- rhombohedral TiFe2PbO6 (R3, No. 146), +0.5% biaxial strain in the (0001) plane: GGA-PBEsol net magnetization 0.00 μ_B/atom
- PtFe (Pm-3m): r2SCAN+rVV10 (remark: not the ground state) net magnetization 1.80 μ_B/atom [expt.: PtFe (L1_0, P4/mmm): saturation moment per atom 1.7 μB (approximate value, magnetometry)]
- tetragonal GaTiLa2O6 (P4/mmm, No. 123), at 15 GPa: HSE net magnetization 0.09 μ_B/atom
- orthorhombic SnIn2CoAu4 (Pmm2, No. 25): GGA-PBEsol net magnetization 0.23 μ_B/atom
- cubic elpasolite CrKRb2F6: revPBE net magnetization 0.30 μ_B/atom
- orthorhombic SnAlFe2La2 (Pnma, No. 62): GGA-PBE net magnetization 0.00 μ_B/atom
- double perovskite RuLuBa2O6: GGA-PBE (remark: not the ground state) net magnetization 0.30 μ_B/atom
- rhombohedral Co3Fe4 (R3, No. 146), at 10 GPa: GGA-PBE (remark: doubtful) net magnetization 1.22 μ_B/atom
- rhombohedral Mn4MgS6 (R-3, No. 148): GGA-PBE net magnetization 0.04 μ_B/atom
- monoclinic FeNi (C2/m, No. 12), +3% uniaxial strain along [010], other dimensions held: PW91 net magnetization 1.61 μ_B/atom [expt.: unstrained Fe0.5Ni0.5 (alloy, Fm-3m): saturation moment per atom 1.65 μB (magnetisation)]
- tetragonal NbTiO4 (I-4m2, No. 119), -0.8% uniaxial strain along [110]: TPSS net magnetization 0.11 μ_B/atom
- Mo2VS6, 2D form: revPBE net magnetization 0.03 μ_B/atom
- cubic Mn2ZnTe4 (Fd-3m, No. 227): GGA-PBE net magnetization 1.12 μ_B/atom
- monoclinic TiCo3Cs2F12 (C2/m, No. 12): r²SCAN net magnetization 0.16 μ_B/atom
- trigonal CrLiS2 (P-3m1, No. 164): r²SCAN (remark: not the ground state) net magnetization 0.75 μ_B/atom
- trigonal NiFeSbI (P3m1, No. 156): GGA-PBEsol net magnetization 0.28 μ_B/atom